Simulation summary

Calculations on Cd3ZnSe3Te (space group Cm, #8) (uniaxially strained by -0.75% along [100]) with PBEsol (remark: without LO-TO splitting) yield a highest zone-center phonon of 199 cm⁻¹.
Calculations on Ag2SbAlSe4 (space group I-4) with PBEsol+D3(BJ) (remark: without LO-TO splitting) yield a highest zone-center phonon of 353 cm⁻¹.
With PBEsol, we obtain for LaAlGe (space group P-6m2, #187) (remark: without LO-TO splitting) a highest zone-center phonon of 347 cm⁻¹. When LaAlGe (body-centred tetragonal, I41md) is measured, the highest zone-centre phonon is 353 cm⁻¹ (single crystal, 300 K, polarised Raman).
With HSE06, we obtain for MnGaGe (space group P4/nmm, #129) (-3.6% (100) biaxial strain) (remark: doubtful; without LO-TO splitting) a highest zone-center phonon of 273 cm⁻¹.
With PET-OMat-S (machine-learned potential), we obtain for Mn4STe3 (space group R3m) (remark: not the ground state; without LO-TO splitting) a highest zone-center phonon of 273 cm⁻¹.
With HSE06, we obtain for Li2SnO3 (space group Cmmm) (-1.2% uniaxial strain along [100]) (remark: without LO-TO splitting) a highest zone-center phonon of 675 cm⁻¹.
With r2SCAN+rVV10, we obtain for PtPdTe4 (space group P21/c, #14) (remark: without LO-TO splitting) a highest zone-center phonon of 158 cm⁻¹.
Calculations on ScAlNAs (space group R3m, #160) (at the lattice parameters of GaAlNAs) with PBEsol (remark: without LO-TO splitting) yield a highest zone-center phonon of 722 cm⁻¹.
With PBEsol, we obtain for Bi2O2Se (space group I4/mmm) (at 10 GPa) (remark: without LO-TO splitting) a highest zone-center phonon of 480 cm⁻¹.
Calculations on Cs2TiBr4Cl2 (space group I4/mmm) (on the lattice of Rb2TiBr4Cl2) with PBEsol (remark: without LO-TO splitting) yield a highest zone-center phonon of 341 cm⁻¹.
With Stillinger-Weber (force field), we obtain for Hg3ZnTe4 (space group Pm) (-3.6% uniaxial strain along [100], other dimensions held) (remark: without LO-TO splitting) a highest zone-center phonon of 264 cm⁻¹.
With r2SCAN, we obtain for Ag2ZnIn2Se4S (space group Cm, #8) (remark: without LO-TO splitting) a highest zone-center phonon of 328 cm⁻¹.
With rigid-ion Morse (force field), we obtain for ZrSnO4 (space group I-4m2, #119) (+0.8% (001) biaxial strain) (remark: without LO-TO splitting) a highest zone-center phonon of 856 cm⁻¹.
Calculations on MgSbO2F (space group P21/m, #11) (uniaxially strained by -1% along [001]) with rVV10 (remark: without LO-TO splitting) yield a highest zone-center phonon of 641 cm⁻¹.
Calculations on Cs2Zn2SnTe4 (space group C2/m, #12) with r2SCAN (remark: without LO-TO splitting) yield a highest zone-center phonon of 193 cm⁻¹.
With HISS, we obtain for HfNiCuSi2 (space group I-4m2, #119) (remark: without LO-TO splitting) a highest zone-center phonon of 534 cm⁻¹.
With PBEsol, we obtain for TiAl3-type TaNi3 (-1.2% (001) biaxial strain) (remark: without LO-TO splitting) a highest zone-center phonon of 266 cm⁻¹.
With r2SCAN, we obtain for KNbO3 (space group Amm2, #38) (shear strain of +2.25% between the [001] and [100] directions) (remark: without LO-TO splitting) a highest zone-center phonon of 608 cm⁻¹. In the lab, unstrained KNbO3 (orthorhombic perovskite, Amm2) shows a highest zone-centre phonon of 602 cm⁻¹ (ceramic, 300 K, Raman scattering).
With PBEsol, we obtain for HfTaTi2N4 (space group I4/mmm, #139) (remark: without LO-TO splitting) a highest zone-center phonon of 634 cm⁻¹.
Calculations on Mg2GaSi (space group Amm2, #38) (uniaxially strained by -1.5% along [100]) with SevenNet-l3i5 (machine-learned potential) (remark: without LO-TO splitting) yield a highest zone-center phonon of 289 cm⁻¹.
With GAM, we obtain for MgCd3O4 (space group P-43m) (remark: without LO-TO splitting) a highest zone-center phonon of 468 cm⁻¹.
With HSE03, we obtain for ScAgIn2 (space group Fm-3m) (remark: without LO-TO splitting) a highest zone-center phonon of 186 cm⁻¹.
Calculations on Nb4Cu (space group Fmmm) with PBEsol (remark: without LO-TO splitting) yield a highest zone-center phonon of 226 cm⁻¹.
With PBEsol+D3(BJ), we obtain for KMg4SbBi2 (space group P4/mmm) (remark: without LO-TO splitting) a highest zone-center phonon of 276 cm⁻¹.